Computed values

When CaSO4 (Cmcm) is measured, the volume is 12.73 Å³/atom (diffraction). Calculations on anhydrous calcium sulfate (space group Cmcm, No. 63) with DFT (PBE) yield a mean atomic volume of 15 Å³/atom.
In the lab, VKCs2F6 (Fm-3m) shows a volume of 18.51 Å³/atom (diffraction). With r2SCAN meta-GGA, we obtain for elpasolite VKCs2F6 a mean atomic volume of 18 Å³/atom.